NiAs-type chromium monotelluride (P6$_3$/mmc) | r²SCAN | volume: 23.7 Å³ per atom [measured: volume = 21.31 Å³/atom (diffraction)]